1. GaAlAsSb (#8), (010) face, 8.0 Å film: r2SCAN+D3(BJ) DOS within ~0.2 eV of E$_{F}$ 0.447 states/eV per atom
2. HgSn$_{3}$SbAs (#11), (010) face, 8.2 Å film: DFT (PBEsol) DOS within ~0.2 eV of E$_{F}$ 0.420 states/eV per atom
3. HfZrSbAs (#164), (11$\bar{2}$0) face, 3.9 Å film: hybrid DFT (HSE06) DOS within ~0.2 eV of E$_{F}$ 0.412 states/eV per atom
4. Pt$_{2}$Cu (#62), (001) face, 16.2 Å film: hybrid DFT (HSE06) DOS within ~0.2 eV of E$_{F}$ 0.528 states/eV per atom
5. Ga3Al2PSb4 (R3m): DFT (r2SCAN) DOS within ~0.2 eV of E$_{F}$ 0.033 states/eV per atom
6. Mg$_{4}$YPt$_{2}$ (#136), (001) face, 4.4 Å film: hybrid DFT (HSE06) (remark: doubtful) DOS within ~0.2 eV of E$_{F}$ 0.666 states/eV per atom
7. Pd2TeSe6 (P-31m), (0001) surface, 9.7 Å film: HISS DOS within ~0.2 eV of E$_{F}$ 0.226 states/eV per atom
8. La$_{2}$GaAl$_{2}$Ge (#187), (11$\bar{2}$0) face, 6.5 Å film: hybrid DFT (HSE06) DOS within ~0.2 eV of E$_{F}$ 0.620 states/eV per atom
9. Mo$_{4}$BSi (#124), (101) face, 7.4 Å film: r2SCAN+SOC DOS within ~0.2 eV of E$_{F}$ 0.587 states/eV per atom
10. Sc$_{3}$BC$_{3}$ (#123), (110) face, 11.7 Å film: r2SCAN+rVV10 DOS within ~0.2 eV of E$_{F}$ 0.190 states/eV per atom
11. Mg$_{3}$Y$_{3}$Ir$_{2}$Au, (10$\bar{1}$0)-oriented slab, about 13 Å thick (on the ordered crystal's own axes), with La for the outermost Y: DFT (PBEsol) DOS within ~0.2 eV of E$_{F}$ 0.633 states/eV per atom
12. Ni$_{7}$Ge$_{2}$Si (#139): HISS DOS within ~0.2 eV of E$_{F}$ 0.276 states/eV per atom
13. Y$_{6}$Rh$_{5}$Ga (#71), (001) face, 7.2 Å film: HISS DOS within ~0.2 eV of E$_{F}$ 0.559 states/eV per atom
14. CoNi$_{2}$Sn$_{4}$ (#12), (110) face, 3.8 Å film: DFT (r2SCAN) DOS within ~0.2 eV of E$_{F}$ 0.519 states/eV per atom, spin polarisation of the electronic states near the Fermi level -20.42 %, largest atomic spin magnetic moment 1.953 μB
15. TaNbMoP$_{3}$ (#38), (010) face, 4.9 Å film: hybrid DFT (HSE06) (remark: doubtful: the cells may differ in a second way, such as a distortion that only some of them made, so their differences needn't come from the stated change) DOS within ~0.2 eV of E$_{F}$ 0.436 states/eV per atom
16. ordered Ta$_{2}$W$_{2.5}$Mo$_{0.5}$ (#123), (110) face, 4.5 Å film: DFT (r2SCAN) DOS within ~0.2 eV of E$_{F}$ 1.277 states/eV per atom
17. Zr2Ge (I4/mmm): DFT (r2SCAN) DOS within ~0.2 eV of E$_{F}$ 0.573 states/eV per atom
18. KSr$_{2}$RuO$_{5}$ (#71), (010) face, 9.1 Å film: hybrid DFT (HSE06) (remark: not the ground state; doubtful: the smearing may have much effect on the result) DOS within ~0.2 eV of E$_{F}$ 0.110 states/eV per atom, spin polarisation of the electronic states near the Fermi level 38.29 %
19. CrGa$_{2}$Sb$_{2}$ (#72): DFT-LDA DOS within ~0.2 eV of E$_{F}$ 0.225 states/eV per atom, spin polarisation of the electronic states near the Fermi level 3.73 %, largest atomic spin magnetic moment 1.992 μB [measured: CrGa2Sb2 (orthorhombic Iba2): ordered moment = 1.5 μB (ceramic, for Cr, SQUID magnetometry)]
20. Ba$_{5}$ZnIn$_{2}$, (010)-oriented slab, about 7 Å thick (on the ordered crystal's own axes), with Sr for the outermost Ba: hybrid DFT (HSE06) DOS within ~0.2 eV of E$_{F}$ 0.597 states/eV per atom
21. V7Ru5 (Cmmm), (010) surface, 12.6 Å film: hybrid DFT (HSE06) DOS within ~0.2 eV of E$_{F}$ 0.525 states/eV per atom
22. ordered Mg$_{0.8}$Zn$_{0.2}$In (#123), (110) face, 4.5 Å film: DFT-LDA (remark: doubtful) DOS within ~0.2 eV of E$_{F}$ 0.532 states/eV per atom
23. FeRh5Ga4 (P4/mmm), (110) surface, 4.2 Å film: DFT (r2SCAN) DOS within ~0.2 eV of E$_{F}$ 0.570 states/eV per atom, largest atomic spin magnetic moment 3.461 μB
24. Sr$_{4}$RhPt (#15), (001) face, 5.6 Å film: vdW-DF2 DOS within ~0.2 eV of E$_{F}$ 0.658 states/eV per atom